First-principles data

## rhombohedral BiSbSeTe2 (space group R3m), Zn_Sb center, 1 in 7
PBE+D3(BJ) results
lattice parameter a: 4.211 angstrom
c-axis length: 29.31 angstrom
average distance from the impurity site to the 6 nearest atoms: 2.837 angstrom
volume change per atom: -1.751 %

## A15 Ti3Ir (space group Pm-3n)
DFT (r2SCAN) results
lattice parameter a: 5.000 angstrom
observed: a = 5.012 Å (experimental value quoted from ICSD 641115)